Computed values

| Formula | Symmetry | Method | Average volume per atom [A^3/atom] | experiment |
|---|---|---|---|---|
| gamma-Ag2WO4 | Fd-3m | PBE+U | 15 | - |
| Pb₄V₂O₄(Se₂O₅)(SeO₃)₄ | Fdd2 | HSEsol | 15 | volume 15.07 Å³/atom (296 K, diffraction) |